DFT results

- perovskite CaNbO3: DFT-HSE06 calculated least direct gap 1.04 eV, density 4.92 g/cm³, energy above competing phases 91 meV/atom
- beta-ClNZr: DFT-HSE06 calculated least direct gap 3.18 eV, calculated band gap with spin-orbit coupling 2.72 eV; vs experimental value: smallest direct gap 3.4 eV (at an unstated temperature, by optical absorption), band gap 2.5 eV
- Bi3SbTe6 (space group P21/m): HSE06+D3 calculated least direct gap 1.02 eV, calculated band gap with spin-orbit coupling 0.42 eV, density 7.69 g/cm³, energy above competing phases 56 meV/atom
- monoclinic Al2O9Sc4 (space group P2_1/c, #14): DFT-HSE06 calculated least direct gap 6.25 eV
- La2MgSnO6 (space group P21/c): DFT-HSE06 calculated least direct gap 6.12 eV
- orthorhombic Ag2BaSnTe4 (space group I222, #23): DFT-HSE06 calculated least direct gap 0.23 eV, calculated band gap with spin-orbit coupling 0.33 eV
- LiCuTe (space group F-43m): DFT-HSE06 calculated least direct gap 2.17 eV, calculated band gap with spin-orbit coupling 1.75 eV
- monoclinic AgS2 (space group P2_1/c, #14): DFT-HSE06 calculated least direct gap 2.15 eV
- pre-perovskite O3PbTi: DFT-HSE06 calculated least direct gap 3.61 eV, density 6.80 g/cm³, energy above competing phases -18 meV/atom; vs experimental value: O3PbTi (P4mm): density 7.9 g/cm³ (single crystal)
- K3BiTe3 (space group P213): HSE06+D3 calculated least direct gap 2.16 eV, calculated band gap with spin-orbit coupling 1.65 eV, density 4.71 g/cm³, energy above competing phases 7 meV/atom
- MgHg4Te5 (space group I-4): DFT-HSE06 calculated least direct gap 0.63 eV, calculated band gap with spin-orbit coupling 0.34 eV
- tetragonal CuKO (space group I4/mmm, #139): DFT-HSE06 calculated least direct gap 2.87 eV, density 3.27 g/cm³, energy above competing phases -62 meV/atom; vs experimental value: CuKO (KAgO type, I-4m2): density 3.32 g/cm³ (X-ray density)
- triclinic Al16Ba7O32Pt (space group P1, #1): r²SCAN0 calculated least direct gap 4.25 eV, density 4.29 g/cm³, energy above competing phases 55 meV/atom
- orthorhombic BaCeO3 (space group Pnma, #62): DFT-HSE06 calculated least direct gap 4.18 eV, density 6.39 g/cm³, energy above competing phases -39 meV/atom; vs experimental value: band gap 3.2 eV (perovskite), density 6.355 g/cm³ (perovskite type, X-ray cell volume)
- monoclinic Nb2O7Sn2 (space group C2/m, #12): DFT-HSE06 calculated least direct gap 3.06 eV, calculated band gap with spin-orbit coupling 2.84 eV, density 5.57 g/cm³, energy above competing phases 98 meV/atom; vs experimental value: Nb2O7Sn2 (pyrochlore, cubic, Fd-3m): band gap 2.22 eV (powder, UV-vis diffuse reflectance)
- Bi2O3 (space group P-421c): HSEsol calculated least direct gap 2.64 eV, calculated band gap with spin-orbit coupling 2.46 eV, density 9.30 g/cm³, energy above competing phases 7 meV/atom; vs experimental value: band gap 2.58 eV (β, tetragonal), band gap 2.58 eV (β, indirect), density 9.17 g/cm³ (β, metastable phase)
- CuMgVO4 (space group Cmcm): DFT-HSE06 calculated least direct gap 2.83 eV
- rhombohedral AsCdInTe (space group R3m, #160): DFT-HSE06 calculated least direct gap 0.37 eV, calculated band gap with spin-orbit coupling 0.13 eV
- triclinic O7Ta2Zn2 (space group P-1, #2): DFT-r2SCAN calculated least direct gap 4.22 eV
- tetragonal LaOPZn (space group P4/nmm, #129): DFT-HSE06 calculated least direct gap 1.48 eV, calculated band gap with spin-orbit coupling 1.44 eV, density 5.74 g/cm³, energy above competing phases -102 meV/atom; vs experimental value: band gap 1.5 eV (approximate)
- orthorhombic Cs2GaNaP2 (space group Ibam, #72): DFT-HSE06 calculated least direct gap 2.19 eV, calculated band gap with spin-orbit coupling 2.15 eV
- orthorhombic CdHg2STe2 (space group Cmc2_1, #36): DFT-HSE06 calculated least direct gap 0.66 eV, calculated band gap with spin-orbit coupling 0.47 eV
- orthorhombic Ba3Bi3Sc (space group Cmce, #64): DFT-HSE06 calculated least direct gap 1.24 eV
- Li7AsN4 (space group P-43m): DFT-r2SCAN calculated least direct gap 3.35 eV